DFT results

At the r²SCAN level, K2CuSb (Cmcm) shows a crystallographic density D_x of 3.37 g/cc, an energy relative to the most stable decomposition products of 15 meV atom⁻¹ and an energy of cohesion of 2.45 eV atom⁻¹.
At the r²SCAN level, Hf3Zr5N8 (R-3m) shows a bulk modulus K of 268 GPa.
At the r²SCAN level, ScMg2Rh3 (P-3m1) shows a crystallographic density D_x of 7.28 g/cc, an energy relative to the most stable decomposition products of -7 meV atom⁻¹, an energy of cohesion of 4.69 eV atom⁻¹ and a density of states at the Fermi energy of 0.40 per eV per atom.
As measured, PtTl2 (I4/mcm) has a volume of 21.58 Å³/atom (diffraction). According to r²SCAN, PtTl2 (I4/mcm) has an atomic volume of 22.6 Å3/atom.
At the r²SCAN level, Pd (Fm-3m) shows an absorption length at 30.4 nm (TDDFT) of 8.7 nm, an absorption length at 58.4 nm (TDDFT) of 4.5 nm, a reflectivity at 30.4 nm (TDDFT) of 2.75 % and a reflectivity at 58.4 nm (TDDFT) of 19.0 %.
At the r²SCAN level, Rh4Pd2In2C (I4/mmm) shows an E_form of -0.26 eV atom⁻¹.
At the r²SCAN level, the Zr6ON2 (113) surface (Pnnm) shows an E_surf of 1.83 J/m².
At the rev-vdW-DF2 level, BiSbTe2S (R3m) shows a crystallographic density D_x of 6.65 g/cc and an energy relative to the most stable decomposition products of 3 meV atom⁻¹.
At the r²SCAN level, MAX-phase Ti2GeC shows a r2SCAN London penetration depth λ_L in the clean limit, including any SOC correction of 49 nm, an intrinsic coherence length ξ_0 (r²SCAN, SOC-corrected where applicable) of 2860 nm, a λ × mean-squared phonon energy from r2SCAN (SOC correction included, if any) of 466 meV² and an electron-phonon-coupling-weighted log-average phonon energy of 24.6 meV.
According to perturbation theory (r2SCAN), Cu2CdGeTe2S2 (C2) has a high-frequency dielectric constant ε_∞ used in the AMSET calculation of 11.3.
At the strained cells' levels (r2SCAN, without spin-orbit coupling) level, stannite Cu2ZnSiTe4 shows a deformation potential E_def of the valence band of 2.0 eV.
According to r²SCAN, orthorhombic HoNiO3 has a shear modulus of 92 GPa and an elastic modulus (E) of 239 GPa.
At the r2SCAN+rVV10 level, Cd2SeS (Pna2_1) shows an E_form of -0.75 eV atom⁻¹.
At the rev-vdW-DF2 level, Ba4GaO (P21/m) shows an atomic volume of 39.2 Å3/atom.
At the r²SCAN level, the Zr2RhAl3 (01-15) surface (R-3m) shows an electron work function of 3.97 eV.
According to HSE06, wolframite InNbO4 has a κ_L along a at 300 K (HSE06, BTE) of 9.51 W m-1 K-1, a BTE-calculated LTC along the b axis at 300 K using HSE06 of 6.38 W m-1 K-1, a lattice thermal conductivity along the c axis at 300 K (BTE, HSE06) of 11.64 W m-1 K-1, a mean free path above which phonons carry half of the heat at 300 K (Boltzmann transport, HSE06) of 35.4 nm, an average isotopically pure lattice thermal conductivity at 300 K (BTE, HSE06) of 9.19 W m-1 K-1 and a fractional four-phonon scattering rate Γ_4/Γ_tot of heat-carrying phonons at 300 K from the HSE06 Boltzmann transport equation (BTE) of 4.3 %.
According to r2SCAN+rVV10, Nb3S2 (I4/mmm) has a bulk modulus K of 83 GPa.
According to r2SCAN+rVV10, HgZrS2 (R-3m) has a magnetic moment of 0.00 Bohr magnetons per atom.
According to r²SCAN, Mg2HgO3 (P-3m1) has a magnetic moment of 0.00 Bohr magnetons per atom.
According to r2SCAN+rVV10, PbLu2S4 (Pnma) has a m*_DOS,e of 1.42 mₑ, a hole density-of-states effective mass of 2.42 mₑ, a smallest vertical gap to the next band up among states near the conduction band edge of 0.00 eV, a smallest principal value of the conduction-band effective mass tensor of 0.75 mₑ, a largest principal value of the conduction-band effective mass tensor of 1.74 mₑ and a magnitude of the exchange splitting of the conduction band edge of 0.00 eV.
At the r²SCAN level, the Ni4Sn (103) surface (Imma) shows an electron work function of 4.40 eV.
At the r²SCAN level, Tl2PtF6 (P-3m1) shows a bulk modulus K of 33 GPa.
According to optB86b-vdW, 2H-TaS2 (P6_3/mmc) has a magnetic moment of 0.00 Bohr magnetons per atom.
At the r2SCAN+U level, Ba2Fe2As4O11 (I4/mcm) shows a bulk modulus K of 65 GPa.